Computed values

PBEsol+D3(BJ) run on vacancy-ordered double perovskite Cs2SnCl6, (110)-oriented surface, film 14.6 angstroms in thickness (remark: doubtful: it includes the strain energy of another functional's geometry) finished: surface formation energy = 0.28 J/m2
r2SCAN run on monoclinic SnMoS2Se2 [No. 8], 2D slab, layer number N = 1 (remark: doubtful: the k-mesh, or the interpolation on it, may be too coarse) finished: average DOS within approximately ±0.2 eV of the Fermi level = 0.278 states/eV per atom
PBEsol+D3(BJ) run on B1 ZnO, (001)-oriented surface, film 6.4 angstroms in thickness finished: E_vac − E_CBM = 3.75 eV; vs measured: ZnO (P63mc): electron affinity = 4.42 eV (photoemission ionisation energy minus band gap)
PET-OMAD-S+D3(BJ) (machine-learned potential) run on Cd6SeS5 [Cm] finished: atomic volume = 24.5 Å³/atom
rev-vdW-DF2 run on tetragonal CuScSe2 [No. 122], (110)-oriented surface, film 4.0 angstroms in thickness finished: valence band maximum below the vacuum level = 5.61 eV
PBE run on TiIrSi2, thin film exposing the (010) face, approximately 9 Å thick, indexed in the ordered unit cell, with Ge on the outermost Si sites finished: average DOS within approximately ±0.2 eV of the Fermi level = 0.676 states/eV per atom
r2SCAN run on tetragonal ordered Sn0.5Si0.5O2 [No. 82] finished: atomic volume = 17.8 Å³/atom
TPSS run on monoclinic HSnPO3 [No. 9], 2D slab, layer number N = 1 finished: valence band maximum below the vacuum level = 6.12 eV
PET-OMat-S+D3(BJ) (machine-learned potential) run on monoclinic VSn4S10 [No. 12] finished: lowest zone-center optical phonon frequency (negative if imaginary) = -77.01 cm⁻¹
r2SCAN+D3(BJ) run on rhombohedral ordered GaSe0.5S0.5 [No. 160], Cl_{S} (site 1 of 2), 1 out of 8 (remark: doubtful: the moment doesn't fit the electron count, so bands are partly filled on this k-mesh) finished: total magnetization of the cell = 0.778 Bohr magnetons, largest atomic spin magnetic moment = 0.061 Bohr magnetons
WC run on β-Si3N4 [P63/m], neutral N vacancy (site 1 of 2), 28-atom cell, Si-rich (remark: doubtful: it includes the strain energy of another functional's geometry) finished: formation energy = 3.35 eV
PBEsol run on SnSi5C4Ge2 [P1], neutral Si interstitial, 24-atom cell finished: average DOS within approximately ±0.4 eV of the Fermi level = 0.170 states/eV per atom